{"formula": "SrZrFe4Ge4", "sg": "C2/m", "case": "no spin", "xc": "DFT-PBEsol", "volume [Å3/atom]": 15.7}
{"formula": "C6H5ClN2", "sg": "P-1, triclinic", "case": "at 2 GPa", "xc": "r2SCAN+D3(BJ)", "volume [Å3/atom]": 10.1, "experiment": "C6H5ClN2 (P-1) at ambient pressure: volume = 12.61 Å³/atom (123 K, diffraction)"}
{"formula": "Ru5CoPd3Pt", "sg": "Pmm2, orthorhombic", "xc": "DFT-r2SCAN", "remark": "doubtful", "volume [Å3/atom]": 13.9}
{"formula": "cobalt diboride (CoB2)", "sg": "Pmmn, orthorhombic", "xc": "DFT-PBEsol", "volume [Å3/atom]": 7.7}
{"formula": "ZrGe2SiO8", "sg": "Cmmm, orthorhombic", "xc": "DFT-PBEsol", "volume [Å3/atom]": 9.8}
{"formula": "La2NiPtO6", "sg": "P21/c", "case": "spins alternating (001) planes", "xc": "DFT-r2SCAN", "volume [Å3/atom]": 12.5}
{"formula": "Cu2Te3", "sg": "R-3m, rhombohedral", "xc": "r2SCAN+D3(BJ)", "volume [Å3/atom]": 21.9}
{"formula": "MoMnIrGe", "sg": "F-43m, cubic", "case": "+2% [001] uniaxial strain", "xc": "SevenNet-l3i5 (machine-learned potential)", "volume [Å3/atom]": 14.2}
{"formula": "C4Br6", "sg": "C2/m, monoclinic", "xc": "PET-MAD-S 1.6+D3(BJ) (machine-learned potential)", "volume [Å3/atom]": 30.3}
{"formula": "NbOBrI2", "sg": "C2/m", "case": "at 2 GPa", "xc": "r2SCAN+D3(BJ)", "volume [Å3/atom]": 27.1}
{"formula": "SnPt2S3Se3", "sg": "P3m1, trigonal", "xc": "rVV10", "volume [Å3/atom]": 21.9}
{"formula": "IrCo5Ag2", "sg": "Amm2, orthorhombic", "xc": "DFT-PBEsol", "volume [Å3/atom]": 12.6}
{"formula": "C12Cl8N4S2", "sg": "C2/m, monoclinic", "case": "at 3 GPa", "xc": "r2SCAN+rVV10", "volume [Å3/atom]": 14.4}
{"formula": "palmierite-type Ba3Nb2O8", "xc": "DFT-HSE06", "volume [Å3/atom]": 17.5, "experiment": "volume = 17.29 Å³/atom (diffraction)"}
{"formula": "Ce2S2Te", "sg": "P-3m1, trigonal", "xc": "PET-OMat-S (machine-learned potential)", "volume [Å3/atom]": 29.6}
{"formula": "V2Ta3Si4", "sg": "P21/c, monoclinic", "xc": "PET-OMat-S (machine-learned potential)", "volume [Å3/atom]": 14.7}
{"formula": "cadmium metaniobate (CdNb2O6)", "sg": "C2/m, monoclinic", "xc": "DFT-PBEsol", "volume [Å3/atom]": 13.1}
{"formula": "C2H6Mg", "sg": "P21/c, monoclinic", "xc": "HSE06+D3", "volume [Å3/atom]": 8.3}
{"formula": "SrCaNi8Sn4", "sg": "I422, tetragonal", "case": "+0.8% biaxial strain parallel to (110)", "xc": "PET-OMat-S (machine-learned potential)", "volume [Å3/atom]": 17.0}
{"formula": "La5AgS8", "sg": "I-4, tetragonal", "xc": "optB88-vdW", "volume [Å3/atom]": 23.9}
{"formula": "CuHg2GaSe4", "sg": "Cm, monoclinic", "xc": "DFT-PBEsol", "volume [Å3/atom]": 25.1}
{"formula": "Ti3TaMn4", "sg": "Pmmm, orthorhombic", "xc": "PET-OMat-S (machine-learned potential)", "volume [Å3/atom]": 13.6}
{"formula": "MoRu3", "sg": "Pmm2", "case": "-1% uniaxial strain along [010]", "xc": "DFT-PBEsol", "volume [Å3/atom]": 13.7}
{"formula": "hexagonal strontium nickelate", "case": "at 3 GPa", "xc": "DFT-r2SCAN", "volume [Å3/atom]": 11.6}